Q: What does PET-OMAD-S (machine-learned potential) give for MoV5 (space group #164) (remark: without LO-TO splitting)?
A: The top zone-centre optical mode is 290 cm-1.

Q: What does SevenNet-l3i5 (machine-learned potential) give for ZnMgTlBO3Br2 (space group #146)?
A: The G_VRH is 11.90 GPa, the polycrystalline Young's modulus (Hill) is 31.82 GPa, the elastic modulus C11 is 77.31 GPa, the elastic modulus C12 is 32.79 GPa, the elastic modulus C13 is 19.49 GPa and the elastic modulus C33 is 31.40 GPa.

Task: estimate the LC-ωPBE result for Y2GeMoO8 (space group #82).
Answer: volume 11.8 Å³ per atom

Task: estimate the PET-MAD-S 1.6 (machine-learned potential) result for Hf2Al (space group P-62m) (on the lattice of Ti2Al).
Answer: lowest optical phonon frequency at Γ (imaginary shown as negative) 95.05 cm-1

Q: What does r2SCAN give for ordered In0.4Al0.6N (space group #160) (remark: without LO-TO splitting)?
A: The top zone-centre optical mode is 847 cm-1.

Task: estimate the HSE06 result for Re3Ta (space group #10).
Answer: DOS near EF (about ±0.2 eV) 0.644 states/eV per atom and average Fermi velocity 6.443 10⁵ m/s

Task: estimate the PBEsol result for Na4OI2 (space group #139).
Answer: lattice parameter a 4.634 Å, lattice parameter c 15.88 Å, theoretical density 3.524 g/cm^3 and nearest-neighbor distance averaged over all atoms 2.560 Å
In experiments on it, a = 4.677, c = 16.02 Å (Guinier X-ray powder diffraction).

Q: What does PET-MAD-S 1.6+D3(BJ) (machine-learned potential) give for GaAlP2 (space group P21/m)?
A: The formation energy is -0.41 eV per atom.

Q: What does GFN1-xTB (tight binding) give for SnCGeSi5 (space group #25) (+4.5% shear strain between [001] and [010]) (remark: without LO-TO splitting)?
A: The top zone-centre optical mode is 604 cm-1.

Task: estimate the r2SCAN result for calcium nitride (Ca3N2) (space group #164) (-1.2% biaxial strain in the (10-10) plane).
Answer: lowest optical phonon frequency at Γ (imaginary shown as negative) 122.1 cm-1

Task: estimate the LDA result for chalcostibite copper antimony disulfide (space group #62).
Answer: calculated direct gap Eg,dir 0.643 eV
Experimentally, it has a smallest direct gap of 1.6 eV (300 K, optical absorption).

Q: What does M06-2X give for lanthanum oxybromide (LaOBr) (space group #129) (at 0.5 GPa)?
A: The calculated E_gap is 7.95 eV.
Experimentally, LaOBr (P4/nmm) at ambient pressure has a band gap of 5.35 eV (powder, diffuse reflectance).

Task: estimate the PBEsol result for AgKF2 (space group #194).
Answer: elastic modulus C13 40.93 GPa, elastic modulus C33 83.71 GPa, elastic modulus C44 0.98 GPa and νH 0.451

Task: estimate the r2SCAN result for TiAl3-type Pt3V (+1% biaxial strain in the (100) plane) (remark: without LO-TO splitting).
Answer: top zone-centre optical mode 187 cm-1

Q: What does PBEsol give for sodium lutetium sulfide (NaLuS2) (space group #166) (+3% biaxial strain in the (0001) plane) (remark: without LO-TO splitting)?
A: The top zone-centre optical mode is 268 cm-1.

Task: estimate the PET-OMat-S (machine-learned potential) result for MgMnC2O6 (space group #148).
Answer: lowest optical phonon frequency at Γ (imaginary shown as negative) 170.2 cm-1

Task: estimate the r2SCAN result for BaCd2S3 (space group Immm) (on the lattice of BaSr2S3).
Answer: nearest-neighbor distance averaged over all atoms 2.856 Å and average Cd-site bond length (6 nearest neighbors) 3.015 Å

Task: estimate the PBEsol result for Ca2OPo (space group #129).
Answer: calculated direct gap Eg,dir 1.611 eV

Task: estimate the TASK result for CsKTe (space group F-43m).
Answer: electron effective mass 0.39 m₀

Task: estimate the MACE-MPA-0 (machine-learned potential) result for ZnBa2Ge (space group #38).
Answer: incompressibility 26 GPa

Task: estimate the rVV10 result for Hf6TeSe3 (space group Amm2) (+1% biaxial strain in the (001) plane).
Answer: volume 23.3 Å³ per atom

Q: What does r2SCAN give for CsI2 (space group #12) (-2% biaxial strain in the (100) plane)?
A: The E(ε) − E(0) is 1.906 meV/atom and the direction-averaged in-plane stress σip (positive for tension) is -0.287 GPa.

Task: estimate the HSE06 result for RhCu2Zn4 (space group I4/mmm).
Answer: calculated E_gap 0.00 eV

Task: estimate the HSE06 result for Ga7NSb6 (space group #160) (remark: doubtful: it includes the strain energy of another functional's geometry).
Answer: formation energy -0.04 eV per atom